[DFT (PBEsol)] ordered Ba0.5Sr0.5RuO3 (Pmma), Pmma ordering, 33% unlike pairs: ρ = 7.060 g/cm^3, average nearest-neighbor distance ⟨d_NN⟩ = 2.098 Å, lattice constant a = 5.571 Å, cell length b = 7.866 Å, length of lattice vector c = 5.615 Å
[DFT (PBE)] LaTiBiO6 (P312): ρ = 6.179 g/cm^3, average nearest-neighbor distance ⟨d_NN⟩ = 2.061 Å, lattice constant a = 5.409 Å, length of lattice vector c = 5.215 Å, average Bi-site bond length (6 nearest neighbors) = 2.130 Å
[DFT (PBE)] Cr (Fm-3m): ρ = 7.272 g/cm^3, average nearest-neighbor distance ⟨d_NN⟩ = 2.561 Å, lattice constant a = 3.621 Å, average Cr-site bond length (12 nearest neighbors) = 2.561 Å; vs lab value: a = 3.68 Å (diffraction); Cr (bcc, Im-3m): density 7.2 g/cm³ (293 K)
[DFT (PBEsol)] Bi (Pmma), started as P2/m: ρ = 10.44 g/cm^3, average nearest-neighbor distance ⟨d_NN⟩ = 3.216 Å, lattice constant a = 6.342 Å, cell length b = 3.221 Å, length of lattice vector c = 3.255 Å, shortest interatomic distance involving Bi = 3.216 Å; vs lab value: Bi (R-3m): density 9747 kg/m³ (293 K)
[DFT-LDA] GaIn2N3 (P3m1): ρ = 6.865 g/cm^3, average nearest-neighbor distance ⟨d_NN⟩ = 2.029 Å, lattice constant a = 3.381 Å, length of lattice vector c = 8.343 Å, average N-site bond length (4 nearest neighbors) = 2.077 Å
[DFT (PBEsol)] Sr6GeN2S (P4/mmm): ρ = 4.233 g/cm^3, average nearest-neighbor distance ⟨d_NN⟩ = 2.717 Å, lattice constant a = 5.039 Å, length of lattice vector c = 10.17 Å, average Ge-site bond length (12 nearest neighbors) = 3.504 Å
[DFT (r2SCAN)] Na3InSe2 (Pmmm): ρ = 3.006 g/cm^3, average nearest-neighbor distance ⟨d_NN⟩ = 2.774 Å, lattice constant a = 4.130 Å, cell length b = 5.424 Å, length of lattice vector c = 8.427 Å, average Se-site bond length (6 nearest neighbors) = 2.871 Å
[DFT (PBE)] Cr3Mn3Bi2 (P-6m2): ρ = 9.732 g/cm^3, average nearest-neighbor distance ⟨d_NN⟩ = 2.490 Å, lattice constant a = 5.751 Å, length of lattice vector c = 4.402 Å
[PBE+D3(BJ)] MoSeTe (P63mc): ρ = 7.685 g/cm^3, average nearest-neighbor distance ⟨d_NN⟩ = 2.596 Å, lattice constant a = 3.386 Å, length of lattice vector c = 13.17 Å, average Mo-site bond length (6 nearest neighbors) = 2.625 Å
[PBE+D3(BJ)] WSeTe (P-6m2): ρ = 9.891 g/cm^3, average nearest-neighbor distance ⟨d_NN⟩ = 2.615 Å, lattice constant a = 3.380 Å, length of lattice vector c = 26.49 Å
[DFT (PBE)] ordered HgS0.6Se0.4 (R3m): ρ = 7.322 g/cm^3, average nearest-neighbor distance ⟨d_NN⟩ = 2.618 Å, lattice constant a = 4.317 Å, length of lattice vector c = 53.01 Å, average Hg-site bond length (4 nearest neighbors) = 2.647 Å
[DFT (PBEsol)] W3Al (Fm-3m): ρ = 15.67 g/cm^3, average nearest-neighbor distance ⟨d_NN⟩ = 2.710 Å, lattice constant a = 6.260 Å, average Al-site bond length (8 nearest neighbors) = 2.710 Å
[PBE+D3(BJ)] LiBiO2 (P-6m2): ρ = 6.619 g/cm^3, average nearest-neighbor distance ⟨d_NN⟩ = 2.279 Å, lattice constant a = 3.970 Å, average Bi-site bond length (4 nearest neighbors) = 2.285 Å
[r2SCAN+D3(BJ)] B2NSb (Amm2): ρ = 3.851 g/cm^3, average nearest-neighbor distance ⟨d_NN⟩ = 1.722 Å, lattice constant a = 6.703 Å, cell length b = 2.689 Å, length of lattice vector c = 22.59 Å, average Sb-site bond length (3 nearest neighbors) = 2.379 Å
[DFT (PBEsol)] rock-salt indium monoselenide (Fm-3m): ρ = 6.557 g/cm^3, average nearest-neighbor distance ⟨d_NN⟩ = 2.906 Å, lattice constant a = 5.812 Å, shortest interatomic distance involving In = 2.906 Å; vs lab value: InSe (phase not stated): density 5.55 g/cm³
[DFT (PBE)] Ru2AgCo (P6/mmm): ρ = 9.038 g/cm^3, average nearest-neighbor distance ⟨d_NN⟩ = 2.512 Å, lattice constant a = 5.213 Å, length of lattice vector c = 8.642 Å, first-shell ⟨d⟩ at the Ru site = 2.722 Å